At the DFT (PBEsol) level, Sc2ZnSiO6 (P-6m2) shows a lattice parameter a of 3.293 Å, a lattice parameter c of 11.58 Å, a density of 4.266 g cm⁻³ and an average nearest-neighbour interatomic distance of 1.869 Å. According to r2SCAN meta-GGA, Sn5Ge11 (P3m1) has a lattice parameter a of 4.202 Å, a lattice parameter c of 27.76 Å, a density of 5.447 g cm⁻³ and an average nearest-neighbour interatomic distance of 2.545 Å. According to r2SCAN meta-GGA, SrCu2O3 (Cmmm) (under 3 GPa pressure) has a lattice parameter a of 3.905 Å, a lattice parameter b of 11.44 Å, a lattice parameter c of 3.433 Å, a density of 5.689 g cm⁻³, an average nearest-neighbour interatomic distance of 2.003 Å and a smallest first-neighbour distance of strontium of 2.598 Å. Measurements on SrCu2O3 (Cmmm) find a = 3.931, b = 11.563, c = 3.493 Å (powder, diffraction, on the paper's own axes). At the PBE+D3(BJ) level, BiSbTe3 (P21/m) ((001) plane strained biaxially by -1%) shows a lattice parameter a of 7.409 Å, a lattice parameter b of 4.266 Å, a lattice parameter c of 10.58 Å, a density of 7.271 g cm⁻³, an average nearest-neighbour interatomic distance of 3.012 Å and a smallest first-neighbour distance of tellurium of 2.931 Å. According to DFT (PBEsol), MoP (P63/mmc) has a lattice parameter a of 3.204 Å, a lattice parameter c of 12.74 Å, a density of 7.447 g cm⁻³, an average nearest-neighbour interatomic distance of 2.437 Å, a smallest first-neighbour distance of phosphorus of 2.433 Å and a longest center-to-vertex distance in the P coordination polyhedron of 2.448 Å. As measured, MoP (hexagonal, P-6m2) has a density of 7.34 g/cm³ (298 K). According to DFT (PBE), Ag2O3 (Fdd2) (+0.8% uniaxial strain along [001]) has a lattice parameter a of 10.57 Å, a lattice parameter b of 12.92 Å, a lattice parameter c of 3.881 Å, a density of 6.612 g cm⁻³, an average nearest-neighbour interatomic distance of 2.002 Å and a smallest first-neighbour distance of silver of 1.980 Å. When Ag2O3 (Fdd2) is measured, a = 10.49, b = 12.869, c = 3.664 Å (diffraction, on the paper's own axes). When unstrained Ag2O3 (Fdd2) is measured, the density is 7.084 g/cm³. At the DFT (PBEsol) level, Ni2GeSi (P21) ((001) plane strained biaxially by +2%) shows a lattice parameter a of 4.678 Å, a lattice parameter b of 4.616 Å, a lattice parameter c of 4.474 Å, a density of 7.500 g cm⁻³, an average nearest-neighbour interatomic distance of 2.376 Å and a smallest first-neighbour distance of silicon of 2.348 Å. According to DFT (PBEsol), CoNi4Cu5 (P-6m2) (remark: doubtful) has a lattice parameter a of 2.461 Å, a lattice parameter c of 20.52 Å, a density of 9.434 g cm⁻³ and an average nearest-neighbour interatomic distance of 2.461 Å. According to DFT-LDA, Ni6GaSi (P4/mmm) (+1% [110] uniaxial strain) has a lattice parameter a of 3.481 Å, a lattice parameter c of 6.876 Å, a density of 8.969 g cm⁻³, an average nearest-neighbour interatomic distance of 2.420 Å, a smallest first-neighbour distance of gallium of 2.449 Å and a longest center-to-vertex distance in the Ga coordination polyhedron of 2.483 Å. At the DFT (PBEsol) level, CuZn2GaS4 (I-42m) (-1.5% [001] uniaxial strain) shows a lattice parameter a of 5.354 Å, a lattice parameter c of 10.43 Å, a density of 4.356 g cm⁻³, an average nearest-neighbour interatomic distance of 2.287 Å, a smallest first-neighbour distance of gallium of 2.287 Å and a longest center-to-vertex distance in the Ga coordination polyhedron of 2.287 Å. In the lab, unstrained CuZn2GaS4 (I-42m) shows a = 5.363, c = 10.587 Å (299 K, diffraction). According to DFT (PBE), CuPt-ordered InGaSb2 (-2.4% [0001] uniaxial strain) has a lattice parameter a of 4.572 Å, a lattice parameter c of 21.77 Å, a density of 5.410 g cm⁻³, an average nearest-neighbour interatomic distance of 2.724 Å, a smallest first-neighbour distance of indium of 2.816 Å and a longest center-to-vertex distance in the In coordination polyhedron of 2.834 Å. According to r2SCAN meta-GGA, Au5Pd3Sn8 (P-3m1) ((0001) plane strained biaxially by +0.75%) has a lattice parameter a of 4.250 Å, a lattice parameter c of 22.41 Å, a density of 10.68 g cm⁻³, an average nearest-neighbour interatomic distance of 2.782 Å, a smallest first-neighbour distance of gold of 2.771 Å and a longest center-to-vertex distance in the Au coordination polyhedron of 2.876 Å. At the rev-vdW-DF2 level, AlB2N3 (Fmm2) (under 0.5 GPa pressure) shows a lattice parameter a of 2.678 Å, a lattice parameter b of 6.650 Å, a lattice parameter c of 14.33 Å, a density of 2.359 g cm⁻³, an average nearest-neighbour interatomic distance of 1.496 Å and a smallest first-neighbour distance of boron of 1.429 Å. At the r2SCAN meta-GGA level, TaNb2W3C5 (Cm) ((010) plane strained biaxially by -2%) shows a lattice parameter a of 5.310 Å, a lattice parameter b of 9.540 Å, a lattice parameter c of 5.261 Å, a density of 12.99 g cm⁻³, an average nearest-neighbour interatomic distance of 2.119 Å and a smallest first-neighbour distance of carbon of 2.053 Å. At the DFT (PBEsol) level, InGaNAs (P3m1) ((0001) plane strained biaxially by +2%) shows a lattice parameter a of 3.831 Å, a lattice parameter c of 18.26 Å, a density of 5.868 g cm⁻³, an average nearest-neighbour interatomic distance of 2.208 Å, a smallest first-neighbour distance of gallium of 1.912 Å and a longest center-to-vertex distance in the Ga coordination polyhedron of 2.450 Å. According to DFT-LDA, a free-standing 2D crystal of GeSb2Te4 has a lattice parameter a of 4.146 Å, an average nearest-neighbour interatomic distance of 2.922 Å and an out-of-plane distance between the outermost atoms of 10.83 Å. According to rev-vdW-DF2, V2WMoTe8 (P3m1) has a lattice parameter a of 3.559 Å, a lattice parameter c of 27.61 Å, a density of 7.691 g cm⁻³, an average nearest-neighbour interatomic distance of 2.717 Å, a smallest first-neighbour distance of tungsten of 2.740 Å and a longest center-to-vertex distance in the W coordination polyhedron of 2.741 Å. According to DFT (PBE), AgCrSe2 (R3m) ((0001) plane strained biaxially by -0.5%) has a lattice parameter a of 3.736 Å, a lattice parameter c of 21.16 Å, a density of 6.188 g cm⁻³, an average nearest-neighbour interatomic distance of 2.544 Å, a smallest first-neighbour distance of chromium of 2.525 Å and a longest center-to-vertex distance in the Cr coordination polyhedron of 2.577 Å. Measurements on unstrained AgCrSe2 (ordered low-temperature rhombohedral phase, R3m) find a = 3.663, c = 21.154 Å (341 K, neutron powder diffraction). According to rev-vdW-DF2, InBN2 (R32) (under 8 GPa pressure) has a lattice parameter a of 5.077 Å, a lattice parameter c of 18.52 Å, a density of 5.554 g cm⁻³, an average nearest-neighbour interatomic distance of 1.615 Å, a smallest first-neighbour distance of nitrogen of 1.408 Å and a longest center-to-vertex distance in the N coordination polyhedron of 1.531 Å. According to DFT (PBE), TiSiO4 (C2) ((100) plane strained biaxially by +1%) has a lattice parameter a of 9.200 Å, a lattice parameter b of 5.340 Å, a lattice parameter c of 9.382 Å, a density of 2.017 g cm⁻³, an average nearest-neighbour interatomic distance of 1.706 Å and a smallest first-neighbour distance of titanium of 1.815 Å. According to r2SCAN meta-GGA, Nb3MoN4 (Pmm2) (+3% uniaxial strain along [010]) has a lattice parameter a of 2.924 Å, a lattice parameter b of 5.888 Å, a lattice parameter c of 5.043 Å, a density of 8.237 g cm⁻³, an average nearest-neighbour interatomic distance of 2.227 Å and a smallest first-neighbour distance of nitrogen of 2.219 Å. According to DFT (PBEsol), MnFeNi6 (P4/mmm) (+3.6% biaxial strain in the (110) plane) has a lattice parameter a of 3.529 Å, a lattice parameter c of 7.258 Å, a density of 8.518 g cm⁻³, an average nearest-neighbour interatomic distance of 2.426 Å, a smallest first-neighbour distance of nickel of 2.426 Å and a longest center-to-vertex distance in the Ni coordination polyhedron of 2.563 Å. According to rev-vdW-DF2, PtSiCSn (P3m1) (+1.5% biaxial strain in the (0001) plane) has a lattice parameter a of 3.314 Å, a lattice parameter c of 13.97 Å, a density of 8.848 g cm⁻³, an average nearest-neighbour interatomic distance of 2.145 Å, a smallest first-neighbour distance of tin of 2.157 Å and a longest center-to-vertex distance in the Sn coordination polyhedron of 2.220 Å. According to DFT (PBE), La2WTe6 (R-3) (at 1.5 GPa) has a lattice parameter a of 7.819 Å, a lattice parameter c of 15.47 Å, a density of 7.465 g cm⁻³ and an average nearest-neighbour interatomic distance of 2.839 Å. At the r2SCAN meta-GGA level, RuCo3Si8 (R-3m) (under 8 GPa pressure) shows a lattice parameter a of 3.707 Å, a lattice parameter c of 38.08 Å, a density of 5.525 g cm⁻³, an average nearest-neighbour interatomic distance of 2.263 Å, a smallest first-neighbour distance of silicon of 2.209 Å and a longest center-to-vertex distance in the Si coordination polyhedron of 2.655 Å. At the PBE+D3(BJ) level, WReSe4 (P-6m2) (under 3 GPa pressure) shows a lattice parameter a of 3.225 Å, a lattice parameter c of 12.41 Å, a density of 10.19 g cm⁻³, an average nearest-neighbour interatomic distance of 2.522 Å, a smallest first-neighbour distance of rhenium of 2.520 Å and a longest center-to-vertex distance in the Re coordination polyhedron of 2.520 Å. At the DFT (PBEsol) level, LiAsF6 (R-3) (remark: doubtful) shows a lattice parameter a of 5.021 Å. Measurements on it find a = 5.016, c = 13.028 Å (powder XRD). At the DFT (PBE) level, SrEu3O4 (Pm-3m) shows a lattice parameter a of 5.097 Å, a density of 7.617 g cm⁻³ and an average nearest-neighbour interatomic distance of 2.549 Å. At the DFT (PBEsol) level, Ag2Cu3NiSn2 (Pm) (+3% [001] uniaxial strain) shows a lattice parameter a of 4.900 Å, a lattice parameter b of 4.384 Å, a lattice parameter c of 5.651 Å, a density of 9.610 g cm⁻³, an average nearest-neighbour interatomic distance of 2.655 Å and a smallest first-neighbour distance of silver of 2.661 Å. According to DFT (PBEsol), LiNbNCl (P-6m2) (under 9 GPa pressure) has a lattice parameter a of 2.978 Å, a lattice parameter c of 12.32 Å, a density of 5.239 g cm⁻³, an average nearest-neighbour interatomic distance of 2.258 Å, a smallest first-neighbour distance of niobium of 2.139 Å and a longest center-to-vertex distance in the Nb coordination polyhedron of 2.534 Å. At the DFT (PBEsol) level, InAlN2 (Cm) (-2.25% [010] uniaxial strain) shows a lattice parameter a of 12.19 Å, a lattice parameter b of 3.233 Å, a lattice parameter c of 5.815 Å, a density of 5.565 g cm⁻³, an average nearest-neighbour interatomic distance of 1.952 Å and a smallest first-neighbour distance of aluminum of 1.867 Å. At the PBE+U level, Ba3Gd2WO9 (Immm) shows a lattice parameter a of 6.155 Å, a lattice parameter b of 8.722 Å and a lattice parameter c of 18.44 Å.